Computed values

compound & space group & functional & temperature derivative of the energy gap near 300 K at constant lattice parameters [meV/K] & ε∞ (PBEsol) & ε0 (PBEsol) & average polar phonon energy (PBEsol) [meV] & measured \\
\hline
α-LiMgP & - & PBEsol & -0.263 & 7.5 & 12.4 & 49 & - \\
I1 O1 Tl3 & P6_3/mmc, hexagonal & PBEsol & -0.207 & 9.3 & 29.7 & 18 & - \\
Na2Po (sodium polonide) & Fm-3m, cubic & PBEsol & -0.455 & 5.8 & 9.1 & 20 & - \\
BiTeI (bismuth telluroiodide) & P3m1, trigonal & PBEsol & -0.336 & 11.8 & 25.4 & 13 & electronic permittivity = 19 (in the basal plane) \\